Calculated properties

With PBE, we obtain for Al3P2As in Imm2 (remark: without LO-TO splitting) a highest-frequency Γ mode without LO–TO splitting of 424 cm^-1.
Calculations on a neutral vacant Ge site in Si2GeSn in Pmm2, no. 25 (supercell size: 32 atoms) with PBEsol yield an average outward displacement of the defect's nearest neighbors of -0.291 Å and a maximum host-atom displacement of 0.514 Å.
Calculations on Ba3SrIn4O10 in P1, no. 1 with PBE yield a mean Sr–neighbor distance (7 nearest neighbors) of 2.675 Å.
With PBEsol, we obtain for the (0 1 0) surface of baddeleyite-type HfO2 (d_slab = 10.3 Å) a VBM depth below vacuum of 3.63 eV.
With r2SCAN, we obtain for an isolated sheet of HfTiAs2Br2 in Pm, no. 6 (2L) a calculated Eg^dir of 0.702 eV.
Calculations on In replacing Pb (site 2 of 2) in Pb4CdSnTe6 in P-3m1, no. 164 (1/12 substitution) with r2SCAN (remark: doubtful: it includes the strain energy of another functional's geometry) yield a substitution energy of 0.44 eV.
With PBEsol, we obtain for Ge3Si5 in Amm2, no. 38 (at a (001) biaxial strain of +4.5%) a unit-cell parameter a of 4.077 Å, a cell parameter along the b axis of 8.146 Å and a length of lattice vector c of 10.64 Å.
With LDA, we obtain for In2SeS in P63mc (remark: doubtful: it includes the strain energy of another functional's geometry) an E_form of -0.55 eV atom⁻¹.
Calculations on TiGeSi2C2Sn2 in P3m1, no. 156 with SevenNet-l3i5 (machine-learned potential) yield a second-order elastic constant C11 of 111.4 GPa, a second-order elastic constant C12 of 60.43 GPa, a second-order elastic constant C13 of 65.09 GPa, a second-order elastic constant C33 of 178.0 GPa, a second-order elastic constant C44 of -1.19 GPa and a highest Γ-point phonon frequency of the simulation cell of 892.0 cm^-1.
Calculations on the (1 1 1) surface of L12 TiZn3 in Pm-3m, no. 221 (d_slab = 8.9 Å) with optB86b-vdW yield an electronic density of states near the Fermi level (within about 0.2 eV) of 0.870 states/eV per atom.
Calculations on the (0 1 0) surface of Na2PtO2 in Immm, no. 71 (d_slab = 9.3 Å) with rVV10 yield a calculated band gap Eg of 0.00 eV.
Calculations on YFe3 in R-3m, no. 166 with r2SCAN yield a total magnetic moment per atom of 1.60 μB per atom. Experiment gives it a net moment of 1.22 μB/atom (at a low temperature).